First-principles data

orthorhombic ordered Cs₀.₅K₀.₅AuF₄ in Imm2; SG4 (remark: doubtful); CBM effective mass 2.69 m_e
rhombohedral CuRh in R3̄m; r2SCAN; basal-plane ρe-ph at room temperature 9.790 μΩ-cm; c-axis ρe-ph at room temperature 10.05 μΩ-cm; electron-phonon coupling constant λ 0.358; mean free path le of conduction electrons at room temperature 5.757 nm
SnGe3Se4 in Pm; r2SCAN+rVV10; wavenumber of the lowest-lying optical phonon at the Brillouin zone centre (negative if imaginary) 35.04 cm-1
zinc-blende Si₀.₅Ge₀.₅, +3.6% [001]/[110] shear strain; r2SCANh; calculated direct gap Eg,dir 2.363 eV; elastic strain energy 6.768 meV atom⁻¹; shear stress σs 2.859 GPa
SrTeSO6 in R3; HSE06+D3; ρ 2.847 g cm⁻³; mean NN distance 1.714 Å; cell length a 6.178 Å; unit-cell parameter c 18.18 Å; mean separation ⟨d⟩ between sulfur and its 3 closest neighbors 1.443 Å; mean separation ⟨d⟩ between tellurium and its 3 closest neighbors 1.801 Å
rhombohedral SnMgCl₆ in R3̄; HSE06; CBM effective mass 0.70 m_e
LuHTeSe in Pm; LDA; V/N 24 Å3/atom
monoclinic BiIn₂SbSe₄Te₂ in Cm; r2SCAN+D3(BJ); wavenumber of the lowest-lying optical phonon at the Brillouin zone centre (negative if imaginary) 37.91 cm-1
monoclinic ordered SrPb₂Te₂.₅S₀.₅ in C2/m, at the lattice parameters of Sr₂Sn₄Te₅S; MACE-MPA-0 (machine-learned potential) (remark: without LO-TO splitting); highest Γ-point phonon frequency 190 cm-1
CsLiZnF6 in P312; LDA (remark: doubtful: it relaxed to a cell whose proportions differ from the given one's by over 8%); N(E) within ~0.2 eV of EF 0.980 states/eV per atom
rhombohedral Pd₂CaSb in R3̄m, at the lattice parameters of SrPd₂Sb; r2SCAN; mean NN distance 2.797 Å; avg. NN distance at the Ca site (14 neighbors) 3.485 Å
tetragonal HfSc₂N₃ in I4/mmm; MN15-L; N(E) within ~0.2 eV of EF 0.160 states/eV per atom
monoclinic GaYSc₂N₄ in C2/m; HSE06; CBM effective mass 0.35 m_e
tetragonal NiPdGe in P4/nmm, biaxially strained by +0.75% in the (110) plane; HSE06 (remark: without LO-TO splitting); highest Γ-point phonon frequency 299 cm-1
B1 hafnium nitride, +1.2% uniaxial strain parallel to [111]; HISS+SOC; N(E) within ~0.2 eV of EF 0.246 states/eV per atom; average vF 12.81 10⁵ m/s; elastic strain energy 1.661 meV atom⁻¹; uniaxial stress (tension positive) 3.959 GPa
tetragonal TiCo₂Si₂ in I4/mmm; HSE12s; calculated electronic band gap 0.0 eV
rhombohedral ordered Al₁.₅In₀.₅S₃ in R3; GW (G0W0@HSE06); calculated direct gap Eg,dir 3.753 eV
cubic SnPd₂Y in Fm3̄m; r2SCAN; V/N 19 Å3/atom [experiment: volume 18.96 Å³/atom (diffraction)]
A15 tungsten, biaxially strained by +0.75% in the (001) plane; r2SCAN; N(E) within ~0.2 eV of EF 0.290 states/eV per atom; elastic strain energy 4.018 meV atom⁻¹; mean in-plane stress (negative in compression) 5.186 GPa
rhombohedral BTe in R3̄m; PBEsol on HSE06 bands + spin-orbit coupling (remark: doubtful); c-axis electron mobility at room temperature 190.6 cm²/Vs; Tr(μh)/3 at room temperature 572.4 cm²/Vs; hole mobility along the c axis at room temperature 570.5 cm²/Vs
MnAlSi in I4/mmm; HSE06; ΔHf 0.2 eV per atom
chalcopyrite zinc tin phosphide, biaxially strained by +1.6% in the (100) plane; PBEsol; wavenumber of the lowest-lying optical phonon at the Brillouin zone centre (negative if imaginary) 80.79 cm-1; κl,avg (300 K) 35.98 W/m-K; κph(300 K) perpendicular to the c axis 35.17 W/m-K; c-axis κ_lat at room temperature 37.60 W/m-K; mean κ_lat of the monoisotopic crystal at room temperature 41.16 W/m-K [experiment: unstrained ZnSnP2 (I-42d): thermal conductivity 4.2 W/(m K) (polycrystal, 300 K, flash thermal diffusivity)]
wurtz-stannite CdAg₂SiS₄, biaxially strained by -2.4% in the (010) plane; PBEsol; elastic strain energy 5.754 meV atom⁻¹; mean in-plane stress (negative in compression) -1.707 GPa
TaVSi2P2 in P4mm, on the lattice of TaVSi2As2; HSE06; N(E) within ~0.2 eV of EF 0.171 states/eV per atom